CaZn2 (Imma): calculated and measured properties

Formation energy: calculated: DFT-r2SCAN -0.318 eV/atom; HSE06+D3 -0.263 eV/atom; DFT-PBE -0.303 eV/atom; LAK -0.303 eV/atom; rev-vdW-DF2 -0.341 eV/atom; DFT-HSE06 -0.261 eV/atom; DFT-PBEsol -0.283 eV/atom; PBE0 -0.257 eV/atom; rVV10 -0.34 eV/atom; B3LYP -0.366 eV/atom; vdW-DF-cx -0.313 eV/atom; r2SCAN+rVV10 -0.307 eV/atom; DFT (LDA) -0.318 eV/atom; MACE-MPA-0 (machine-learned potential) -0.304 eV/atom | experiment: -22.5 kcal/mol, or -0.325 eV/atom (formation enthalpy, 298 K)
Melting point: calculated: DFT-PBEsol 961 K | experiment: 977 K; 690 °C, or 963 K